Calculations on AgCuIn2Te4 in I-4 (temperature: 300) with Boltzmann equation in PET-MAD, on a structure that the potential relaxed and DFT didn't yield a direction-averaged lattice thermal conductivity at 300 K from the phonon BTE with a machine-learning interatomic potential of 3.50 W/(m K), a lattice thermal conductivity (LTC) along the highest-LTC direction, MLFF-based BTE, 300 K of 3.51 W/(m K), a lattice thermal conductivity along the least conductive direction at 300 K (BTE, machine-learned potential) of 3.49 W/(m K), a highest-to-lowest directional ratio of lattice thermal conductivity κ_l at 300 K obtained by solving the BTE with a machine learning potential (MLP) of 1.00, a Tr(κ_L)/3 of the isotope-pure crystal at 300 K from the phonon Boltzmann equation with an ML interatomic potential of 3.52 W/(m K) and an average phonon broadening relative to mode frequency at 300 K from the BTE with a machine-learning force field of 2.13 %.

Calculations on VBO4 in I-4 (temperature: 300) with Boltzmann equation in PET-MAD, on a structure that the potential relaxed and DFT didn't yield a direction-averaged lattice thermal conductivity at 300 K from the phonon BTE with a machine-learning interatomic potential of 8.12 W/(m K), a lattice thermal conductivity (LTC) along the highest-LTC direction, MLFF-based BTE, 300 K of 9.03 W/(m K), a lattice thermal conductivity along the least conductive direction at 300 K (BTE, machine-learned potential) of 6.29 W/(m K), a highest-to-lowest directional ratio of lattice thermal conductivity κ_l at 300 K obtained by solving the BTE with a machine learning potential (MLP) of 1.44, a Tr(κ_L)/3 of the isotope-pure crystal at 300 K from the phonon Boltzmann equation with an ML interatomic potential of 8.14 W/(m K) and an average phonon broadening relative to mode frequency at 300 K from the BTE with a machine-learning force field of 3.16 %.

Calculations on Ca3Mg2P2S2 in R-3m (temperature: 300, grain: 20) with Boltzmann equation in PET-MAD, on a structure that the potential relaxed and DFT didn't yield a direction-averaged lattice thermal conductivity at 300 K from the phonon BTE with a machine-learning interatomic potential of 7.38 W/(m K), a lattice thermal conductivity (LTC) along the highest-LTC direction, MLFF-based BTE, 300 K of 7.97 W/(m K), a lattice thermal conductivity along the least conductive direction at 300 K (BTE, machine-learned potential) of 6.20 W/(m K), a highest-to-lowest directional ratio of lattice thermal conductivity κ_l at 300 K obtained by solving the BTE with a machine learning potential (MLP) of 1.29, a Tr(κ_L)/3 of the isotope-pure crystal at 300 K from the phonon Boltzmann equation with an ML interatomic potential of 7.58 W/(m K) and an average phonon broadening relative to mode frequency at 300 K from the BTE with a machine-learning force field of 1.08 %.

With Boltzmann equation in PET-MAD, on a structure that the potential relaxed and DFT didn't, we obtain for Ag2CdSnTe4 in I-42m (temperature: 300) a direction-averaged lattice thermal conductivity at 300 K from the phonon BTE with a machine-learning interatomic potential of 1.16 W/(m K), a lattice thermal conductivity (LTC) along the highest-LTC direction, MLFF-based BTE, 300 K of 1.21 W/(m K), a lattice thermal conductivity along the least conductive direction at 300 K (BTE, machine-learned potential) of 1.08 W/(m K), a highest-to-lowest directional ratio of lattice thermal conductivity κ_l at 300 K obtained by solving the BTE with a machine learning potential (MLP) of 1.12, a Tr(κ_L)/3 of the isotope-pure crystal at 300 K from the phonon Boltzmann equation with an ML interatomic potential of 1.17 W/(m K) and an average phonon broadening relative to mode frequency at 300 K from the BTE with a machine-learning force field of 5.11 %.

With Boltzmann equation in PET-MAD, on a structure that the potential relaxed and DFT didn't, we obtain for Sc2Si2O7 in C2/m (temperature: 300) a direction-averaged lattice thermal conductivity at 300 K from the phonon BTE with a machine-learning interatomic potential of 10.42 W/(m K), a lattice thermal conductivity (LTC) along the highest-LTC direction, MLFF-based BTE, 300 K of 12.06 W/(m K), a lattice thermal conductivity along the least conductive direction at 300 K (BTE, machine-learned potential) of 9.56 W/(m K), a highest-to-lowest directional ratio of lattice thermal conductivity κ_l at 300 K obtained by solving the BTE with a machine learning potential (MLP) of 1.26, a Tr(κ_L)/3 of the isotope-pure crystal at 300 K from the phonon Boltzmann equation with an ML interatomic potential of 10.44 W/(m K) and an average phonon broadening relative to mode frequency at 300 K from the BTE with a machine-learning force field of 1.71 %. Experimentally, it has a thermal conductivity of 9.3 W/(m K) (polycrystal, 295 K, steady-state thermoreflectance).

Calculations on Fe3InO6 in Ia-3 (temperature: 300, grain: 50) with Boltzmann equation in PET-OMat, on a structure that the potential relaxed and DFT didn't yield a direction-averaged lattice thermal conductivity at 300 K from the phonon BTE with a machine-learning interatomic potential of 6.45 W/(m K), a lattice thermal conductivity (LTC) along the highest-LTC direction, MLFF-based BTE, 300 K of 6.45 W/(m K), a lattice thermal conductivity along the least conductive direction at 300 K (BTE, machine-learned potential) of 6.45 W/(m K), a highest-to-lowest directional ratio of lattice thermal conductivity κ_l at 300 K obtained by solving the BTE with a machine learning potential (MLP) of 1.00, a Tr(κ_L)/3 of the isotope-pure crystal at 300 K from the phonon Boltzmann equation with an ML interatomic potential of 6.46 W/(m K) and an average phonon broadening relative to mode frequency at 300 K from the BTE with a machine-learning force field of 2.57 %.

Calculations on ordered Mg0.75Cd0.25Po in Pmn2_1 (temperature: 300) with Boltzmann equation in PET-MAD, on a structure that the potential relaxed and DFT didn't yield a direction-averaged lattice thermal conductivity at 300 K from the phonon BTE with a machine-learning interatomic potential of 3.90 W/(m K), a lattice thermal conductivity (LTC) along the highest-LTC direction, MLFF-based BTE, 300 K of 4.32 W/(m K), a lattice thermal conductivity along the least conductive direction at 300 K (BTE, machine-learned potential) of 3.66 W/(m K), a highest-to-lowest directional ratio of lattice thermal conductivity κ_l at 300 K obtained by solving the BTE with a machine learning potential (MLP) of 1.18, a Tr(κ_L)/3 of the isotope-pure crystal at 300 K from the phonon Boltzmann equation with an ML interatomic potential of 3.91 W/(m K) and an average phonon broadening relative to mode frequency at 300 K from the BTE with a machine-learning force field of 1.70 %.

With Boltzmann equation in PET-MAD, on a structure that the potential relaxed and DFT didn't, we obtain for ZnAl2GeSb4 in I-4 (temperature: 300) a direction-averaged lattice thermal conductivity at 300 K from the phonon BTE with a machine-learning interatomic potential of 32.56 W/(m K), a lattice thermal conductivity (LTC) along the highest-LTC direction, MLFF-based BTE, 300 K of 33.34 W/(m K), a lattice thermal conductivity along the least conductive direction at 300 K (BTE, machine-learned potential) of 31.00 W/(m K), a highest-to-lowest directional ratio of lattice thermal conductivity κ_l at 300 K obtained by solving the BTE with a machine learning potential (MLP) of 1.08, a Tr(κ_L)/3 of the isotope-pure crystal at 300 K from the phonon Boltzmann equation with an ML interatomic potential of 33.39 W/(m K) and an average phonon broadening relative to mode frequency at 300 K from the BTE with a machine-learning force field of 0.58 %.